trigonal AlGa2N3 (space group P3m1, #156); hybrid DFT (HSE06); calculated smallest direct gap 3.636 eV [observed: AlGa2N3 (alloy, P63mc): band gap 4.09 eV (film, photoluminescence peak)]
rhombohedral Mo3S5Se (space group R3, #146), in the Zr3S5Se lattice; hybrid DFT (HSE06); calculated smallest direct gap 1.296 eV
InTe (space group R3m), -4.5% biaxial strain in the (0001) plane; optB86b-vdW; calculated smallest direct gap 1.153 eV [observed: unstrained InTe (I4/mcm): band gap 0.22 eV (polycrystal, optical absorption)]
orthorhombic CdPb2S3 (space group Immm, #71); hybrid DFT (HSE06); calculated smallest direct gap 1.788 eV